Calculations on beta-quartz SiO2 (-1% uniaxial strain along [0001]) with DFT (r2SCAN) yield a theoretical minimum direct band gap of 6.533 eV. In experiments on unstrained SiO2 (P42/mnm), the optical gap is 8.75 eV (single crystal, 290 K, optical absorption threshold).
Calculations on orthorhombic GeSiO4 (Cmmm) (+3% biaxial strain in the (001) plane, other dimensions held) with RPBE yield a theoretical energy gap of 2.30 eV.
Calculations on trigonal Cd3Se2Te (P3m1) (P3m1 order with 17% unlike pairs) with r2SCAN+D4 (remark: doubtful: it includes the strain energy of another functional's geometry) yield an enthalpy of formation of -0.65 eV per atom.
With DFT-PBEsol, we obtain for monoclinic ZrTi3Si3Ge (Pm) a DOS within ~0.2 eV of E_F of 0.364 states/eV per atom.
Calculations on Ag2In2SnSb (P-4m2) with DFT-PBE yield a DOS within ~0.2 eV of E_F of 0.372 states/eV per atom.
Calculations on orthorhombic Li12Ga4SO11 (Amm2) with PBE+U yield an electron effective mass m* of 0.51 m0.
With DFT (r2SCAN), we obtain for trigonal Hf2V (P-3m1) (at 1 GPa) a DOS within ~0.2 eV of E_F of 0.878 states/eV per atom.
With DFT-PBEsol, we obtain for orthorhombic Ca2Cr2O5 (Pbam) (-1% biaxial strain in the (001) plane) (remark: not the ground state) a net magnetization of 0.66 μB/atom.